Simulation summary

We ran DFT-LDA on Ca3TeO6 (R-3) and found that its CBM effective mass is 0.56 m₀.

We ran PET-OMat-S (machine-learned potential) on CoPt2Fe2Mn (P4/mmm, no. 123) and found that its cell volume per atom is 13.5 A^3/atom.

We ran PBEsol+DMFT on PdPtBi2O8 (P2/m) (-1% biaxial strain in the (100) plane) (remark: doubtful: the cells may differ in a second way, such as a distortion that only some of them made, so their differences needn't come from the stated change) and found that its maximum dynamically screened moment of a d shell in the paramagnetic state is 0.151 μ_B and its quasiparticle mass enhancement is 1.066.

When ZnNi6Ge (P-6m2, no. 187) is calculated with v2-sregTM, the net magnetization is 0.19 Bohr magnetons per atom.

We ran r²SCAN on CoFe3 (Immm, no. 71) and found that its theoretical bandgap energy is 0.00 eV.

We ran GGA-PBEsol on Cu2SrBaSe2F2 (P4mm, no. 99) and found that its cell volume per atom is 18.6 A^3/atom.

When HfTi3Si2C6 (P3m1) is calculated with MACE-MPA-0 (machine-learned potential), the ΔE_f is -0.11 eV/atom.

When Cu2CdSiS3Se (Cm) is calculated with GGA-PBEsol (remark: without LO-TO splitting), the ω_max(Γ) is 489 cm-1.

When Na2HCl (P4/mmm, no. 123) is calculated with SCAN, the cell volume per atom is 19.0 A^3/atom.

When Zn3Au4Mn2 (C2/m, no. 12) is calculated with r²SCAN, the net magnetization is 0.96 Bohr magnetons per atom.

We ran GGA-PBEsol on Au2V (Cmcm, no. 63) and found that its cell volume per atom is 16.0 A^3/atom. In the lab, Au2V (Cmcm) shows a volume of 15.93 Å³/atom (diffraction).

When Zn3CdSe4 (P-4m2, no. 115) is calculated with Stillinger-Weber (force field), the compression modulus is 62 GPa.